{"formula": "V3Rh5", "sg": "Amm2", "experiment": "a = 4.32, b = 5.42, c = 9.276 Å (on the paper's own axes)", "xc": "r²SCAN", "lattice parameter a [Å]": 4.296, "lattice parameter b [Å]": 5.403, "c-axis length [Å]": 9.286, "crystal density [g/cm^3]": 10.28, "average nearest-neighbor distance [Å]": 2.620, "avg. distance from Rh to its 12 NNs [Å]": 2.673}
{"formula": "Heusler ScPd2Pb", "case": "(110) slab, 9.3 Å thick film", "xc": "HSE06", "E_vac − E_F [eV]": 4.0}